* trigonal MnSi$_{2}$B$_{2}$O$_{8}$ (No. 165): r2SCAN+U (remark: the magnetic order is undecided) site magnetic moment (max.) 4.40 μB, saturation magnetic polarisation J$_{s}$ 0.44 T, lowest energy among non-FM spin configurations, referenced to FM 0.0 meV per magnetic atom
* tetragonal BaCo$_{2}$N$_{2}$ (No. 140): r²SCAN (remark: the magnetic order is undecided) site magnetic moment (max.) 0.53 μB, saturation magnetic polarisation J$_{s}$ 0.00 T, absolute value of the spin polarization at E$_{F}$ 0.00 %, lowest energy among non-FM spin configurations, referenced to FM -1 meV per magnetic atom
* orthorhombic MnFeB$_{2}$ (No. 38): r²SCAN site magnetic moment (max.) 2.47 μB, saturation magnetic polarisation J$_{s}$ 1.55 T, absolute value of the spin polarization at E$_{F}$ 19 %, lowest energy among non-FM spin configurations, referenced to FM 43 meV per magnetic atom; vs experiment: MnFeB2 (alloy, Pnma): saturation moment per atom 0.6816 μB (magnetometry)
* hexagonal Mn$_{2}$Al$_{5}$ (No. 194): r²SCAN site magnetic moment (max.) 2.51 μB, saturation magnetic polarisation J$_{s}$ 0.00 T, absolute value of the spin polarization at E$_{F}$ 0.00 %, lowest energy among non-FM spin configurations, referenced to FM -34 meV per magnetic atom
* orthorhombic SrMn$_{2}$Ge (No. 59): r²SCAN site magnetic moment (max.) 3.89 μB, saturation magnetic polarisation J$_{s}$ 0.04 T, absolute value of the spin polarization at E$_{F}$ 39 %, lowest energy among non-FM spin configurations, referenced to FM -34 meV per magnetic atom
* monoclinic Mn$_{4}$Fe$_{10}$O$_{21}$ (No. 15): r2SCAN+U site magnetic moment (max.) 3.88 μB, saturation magnetic polarisation J$_{s}$ 0.00 T, lowest energy among non-FM spin configurations, referenced to FM -189 meV per magnetic atom
* monoclinic YRu$_{3}$P$_{4}$ (No. 11): r2SCAN+rVV10 (remark: the magnetic order is undecided) site magnetic moment (max.) 0.15 μB, saturation magnetic polarisation J$_{s}$ 0.01 T, absolute value of the spin polarization at E$_{F}$ 19 %
* orthorhombic Mn$_{3}$Ni$_{2}$Be$_{20}$Al$_{5}$ (No. 36): r²SCAN site magnetic moment (max.) 2.55 μB, saturation magnetic polarisation J$_{s}$ 0.00 T, absolute value of the spin polarization at E$_{F}$ 0.00 %, lowest energy among non-FM spin configurations, referenced to FM -52 meV per magnetic atom
* SrCoMnN2 (Cc): r²SCAN site magnetic moment (max.) 2.55 μB, saturation magnetic polarisation J$_{s}$ 0.00 T
* GeRuO3 (P21/c): r²SCAN site magnetic moment (max.) 0.79 μB, saturation magnetic polarisation J$_{s}$ 0.00 T, absolute value of the spin polarization at E$_{F}$ 0.00 %, lowest energy among non-FM spin configurations, referenced to FM -40 meV per magnetic atom
* orthorhombic LiTiMoS$_{4}$ (No. 74): r²SCAN site magnetic moment (max.) 1.75 μB, saturation magnetic polarisation J$_{s}$ 0.00 T, lowest energy among non-FM spin configurations, referenced to FM -102 meV per magnetic atom
* tetragonal HfTiMnC (No. 99): r²SCAN site magnetic moment (max.) 2.92 μB, saturation magnetic polarisation J$_{s}$ 0.35 T, absolute value of the spin polarization at E$_{F}$ 46 %